NiFe (#187), [11̄00]–[0001] shear strain: +3%
functional: PBE
total magnetic moment per atom: 1.55 Bohr magnetons per atom
lab value: unstrained Fe0.5Ni0.5 (alloy, Fm-3m): saturation moment per atom = 1.65 μB (magnetisation)

Si₄CGe₃ (#38)
functional: PBEsol
unit-cell parameter a: 3.711 Å
lattice parameter b: 7.473 Å
c-axis lattice parameter: 10.54 Å
crystallographic density Dx: 3.890 g/cm^3
mean nearest-neighbour distance: 2.165 Å

KCuCrN₂ (#115)
functional: PET-OMat-S (machine-learned potential)
remark: without LO-TO splitting
top zone-centre optical mode: 516 1/cm

zincblende aluminium nitride
functional: GW (G0W0 from PBE)
calculated Eg: 4.64 eV
lab value: band gap = 5.4 eV (zincblende, indirect)

PtCoNiSi6 (P3m1)
functional: SevenNet-0 (machine-learned potential)
remark: without LO-TO splitting
top zone-centre optical mode: 388 1/cm

MoAl5 (P6322)
functional: r2SCAN
N(E) within ~0.4 eV of EF: 0.180 states/eV per atom

Ge₃HfO₈ (#71), +1.5% strain along [010], no Poisson relaxation
functional: GLLB-SC
average electron effective mass: 0.31 m0

CaAg (Cmcm), -0.5% biaxial strain in the (001) plane
functional: PBE+D3
N(E) within ~0.2 eV of EF: 0.585 states/eV per atom
average band velocity magnitude at EF: 5.607 10⁵ m/s